Pb3CdTe4 (P4/mmm); PBEsol; mean atomic volume: 31.9 A^3/atom
V5Si (R-3m); PBEsol; mean atomic volume: 13.0 A^3/atom
CuSiPS (R3m); r2SCAN; heat of formation: -0.43 eV per atom
Ni6FeSb (Cmmm); vdW-DF2; density of states within about 0.2 eV of the Fermi energy: 1.112 states/eV per atom; spin polarisation in the vicinity of the Fermi level: -37.23 %; maximum spin magnetic moment on a single atom: 2.884 μB
LiZnN (F-43m); r2SCAN; calculated VBM–CBM gap: 1.11 eV [lab value: band gap = 1.91 eV (at an unstated temperature)]
Cu2ZnCdV2O8 (C2/m), +3% biaxial strain in the (001) plane; r2SCAN (remark: without LO-TO splitting); ω_max(Γ): 828 cm-1
Ti3NiN (Cmcm), using the Zr3NiN cell parameters; PBEsol; density of states within about 0.2 eV of the Fermi energy: 0.864 states/eV per atom
ordered Mg0.5Hg0.5S (C2/m); HSE06; calculated smallest direct gap: 3.160 eV
CsSrF3 (R-3c); DD-r²SCANH+SOC; calculated smallest direct gap: 11.78 eV
LaMg (Cmcm); SG4; heat of formation: 0.08 eV per atom [lab value: LaMg (Pm-3m): formation enthalpy = -4.3 kcal/mol (298 K)]
AuCu2Sn (I-4m2); r2SCAN; heat of formation: 0.05 eV per atom
Mn2GaC (C2/m); PET-OMat-S (machine-learned potential); wavenumber of the lowest-lying optical phonon at the Brillouin zone centre (negative if imaginary): 104.4 cm-1